DFT results

Formula & Symmetry & Case & Method & Computed smallest direct gap [eV] & experiment \\
\hline
Mg$_3$P$_2$ & P$\bar{3}$m1 & +1% biaxial strain in the (0001) plane & GW (G₀W₀@LDA) & 2.315 & unstrained Mg3P2 (Ia-3): band gap 1.6 eV (approximate value) \\
NaBiS$_2$ & I4$_1$/amd & - & HSE06+D3(BJ) & 1.326 & NaBiS2 (alloy, Fm-3m): band gap 1.4 eV (nanostructure, optical absorption) \\
Mg$_2$CdCaSe$_4$ & Cm & - & SCAN & 2.447 & - \\
cubic GaAs & - & - & DFT (PBE) & 0.145 & band gap 1.42 eV (300 K, bulk) \\